Simulation summary

According to GGA-PBE, IrCo2 [#139] (remark: not the ground state; without LO-TO splitting) has a top zone-centre optical mode of 265 1/cm. At the GGA-PBE level, ZnAu4 [#166] (+1.2% (0001) biaxial strain) shows a lattice strain Δd/d0 of the (0001) planes of -1.508 %. In experiments on CuInO2 (R-3m), the volume is 13.60 Å³/atom (diffraction). According to PET-OMat-S (machine-learned potential), delafossite CuInO2 [#166] has a V/N of 14.2 A^3/atom. At the HSE level, Mg2Zn3Cd3O8 [Pm] shows a calculated band gap of 2.08 eV. According to LDA, MoSSe [#187] (-0.75% (0001) biaxial strain) has a wavenumber of the lowest-lying optical phonon at the Brillouin zone centre (negative if imaginary) of 32.87 1/cm. At the PET-OMAD-S (machine-learned potential) level, cinnabar HgTe shows a wavenumber of the lowest-lying optical phonon at the Brillouin zone centre (negative if imaginary) of 17.48 1/cm. According to r²SCAN, Ti2ZrPb3O9 [#6] (applied [100]–[010] shear of +3%) has an E_strained − E_unstrained of 2.151 meV/atom and a shear component of the stress tensor of 1.798 GPa. According to GGA-PBEsol, InAl5P6 [P3m1] (remark: without LO-TO splitting) has a top zone-centre optical mode of 471 1/cm. At the MACE-MPA-0 (machine-learned potential) level, NiPdGe2Co4O8 [C2/m] shows a GH of 61.03 GPa and a VRH Young's modulus of 161.7 GPa. According to HSE, Sc3C2F [#164] has a calculated min. direct gap of 1.254 eV. Measurements on AlN (P63mc) find a volume of 10.43 Å³/atom (diffraction). At the RPBE+D4 level, cubic AlN [#216] shows a V/N of 10.3 A^3/atom. At the LDA level, HgZnAu2Ca3Sr3 [#38] (-2.4% (001) biaxial strain) (remark: doubtful) shows a near-Fermi-level density of states (DOS, window half-width ≈ 0.2 eV) of 0.566 states/eV per atom.